According to HSE06, Ta₂SiC [#44] (on the lattice of W2SiC) has a lowest zone-centre optic mode frequency (negative when imaginary) of 120.8 1/cm.
At the PBEsol level, Be4IrAl [F-43m] shows a single-crystal elastic constant C44 of 169.5 GPa, a Hill-averaged Poisson ratio of 0.147, a polycrystalline longitudinal sound velocity of 7.504 km s⁻¹, a polycrystalline shear wave velocity of 4.825 km s⁻¹ and a Debye temperature Θ_D from the average sound velocity of 748.1 K.
At the r²SCAN level, ScAl₂N₃ [#156] (at 4 GPa) shows a lowest zone-centre optic mode frequency (negative when imaginary) of 119.2 1/cm, an average lattice thermal conductivity at room temperature of 97.17 W/m·K, a 300 K lattice thermal conductivity (LTC) transverse to the c axis of 122.0 W/m·K, a phonon thermal conductivity along the c-axis at room temperature of 47.52 W/m·K and an average lattice thermal conductivity of the isotopically pure crystal at room temperature of 97.25 W/m·K.
According to r²SCAN, LiPd₂Si [#225] has a mean density of states in a window of roughly ±0.2 eV centred on E_F of 0.396 states/eV per atom and a Fermi-surface average of v_F of 8.135 10⁵ m/s.
According to r²SCAN, MnCo₂Sn₄ [#166] has a mean density of states in a window of roughly ±0.2 eV centred on E_F of 0.365 states/eV per atom.
At the HSE06 level, Ra2MgCaSe4 [P2/m] shows a computed bandgap energy of 2.59 eV.
According to r²SCAN, Fe₇Al₂ [#164] (+3.6% biaxial strain in the (0001) plane) has a mean density of states in a window of roughly ±0.2 eV centred on E_F of 0.491 states/eV per atom, an electron spin polarization in an energy window around E_F of -37.72 %, a largest atomic spin magnetic moment of 2.760 μB, an elastic strain energy of 33.97 meV atom⁻¹ and an average in-plane stress (σ_xx + σ_yy)/2 (tensile > 0) of 11.77 GPa.
According to HSE12s+SOC, BaAg₂Pb₂ [#139] has a computed bandgap energy of 0.00 eV.
At the SCAN+rVV10 level, Ba2Sr2Ti2Se5S3 [P1] (remark: doubtful: it includes the strain energy of another functional's geometry) shows an enthalpy of formation of -1.98 eV atom⁻¹.
According to r²SCAN, V₂GeC MAX phase has a calculated density of 6.597 g/cm3, an average nearest-neighbor distance of 2.177 Å, a lattice constant a of 3.001 Å, a unit-cell parameter c of 12.04 Å and a mean distance d_avg of the 3 nearest atoms from the V site of 2.034 Å. When it is measured, the density is 6.49 g/cm³ (theoretical density from lattice parameters) and a = 3.003 Å (powder, X-ray diffraction).
According to LDA, La₆SnPbO₄ [#65] has a computed bandgap energy of 0.00 eV.
According to r²SCAN, Ta₂HfSi₆ [#21] has a calculated density of 8.796 g/cm3, an average nearest-neighbor distance of 2.587 Å, a lattice constant a of 4.840 Å, a cell parameter along the b axis of 8.329 Å, a unit-cell parameter c of 6.640 Å and a mean distance d_avg of the 10 nearest atoms from the Hf site of 2.733 Å.
At the TM level, Cu₄Zn₂Si₂Se₅S₃ [#1] shows a CBM effective mass of 0.17 m₀.
At the LDA level, Ti₂WAl [#123] shows a mean density of states in a window of roughly ±0.2 eV centred on E_F of 0.598 states/eV per atom, a Fermi-surface average of v_F of 3.911 10⁵ m/s, a Voigt–Reuss–Hill shear modulus of 78.01 GPa, an E_Hill of 201.7 GPa, a single-crystal elastic constant C11 of 262.3 GPa and a single-crystal elastic constant C12 of 128.4 GPa.
At the r²SCAN level, La₂CdO₂ [#139] shows an enthalpy of formation of -2.57 eV atom⁻¹.
According to vdW-DF2, LaY₂LuO₆ [#156] has a directionally averaged hole effective mass (harmonic mean) of 1.408 m₀.
According to BEEF-vdW, Ta5Ru [C2/m] has an enthalpy of formation of -0.20 eV atom⁻¹.
At the PET-OMAD-S (machine-learned potential) level, Cd₃SnTe₄ [#121] (on the lattice of Zn3SnTe4) shows a lowest zone-centre optic mode frequency (negative when imaginary) of -42.46 1/cm.
According to WC, CsPbO₆I [#149] (at 5 GPa) has a computed bandgap energy of 1.90 eV.
According to PBEsol, CsTlHgS2 [P2/c] has a CBM effective mass of 0.37 m₀.
At the PBEsol level, RbCaSbCl₆ [#149] shows a computed bandgap energy of 3.53 eV.
At the SG4 level, SrSi2-type barium silicide (remark: without LO-TO splitting) shows a highest phonon wavenumber at q = 0 (without LO–TO splitting) of 378 1/cm. In experiments on BaSi2 (orthorhombic, Pnma), the highest zone-centre phonon is 486 cm⁻¹ (film, Raman microscopy).
At the PBEsol level, gold(III) phosphate (AuPO₄) [#82] shows a Voigt–Reuss–Hill shear modulus of 44.96 GPa, an E_Hill of 108.2 GPa, a single-crystal elastic constant C11 of 237.9 GPa, a single-crystal elastic constant C12 of -52.86 GPa and a single-crystal elastic constant C13 of 39.95 GPa.
At the HISS+SOC level, AlB₃N₃As [#160] shows an average volume per atom of 8.7 Å³/atom.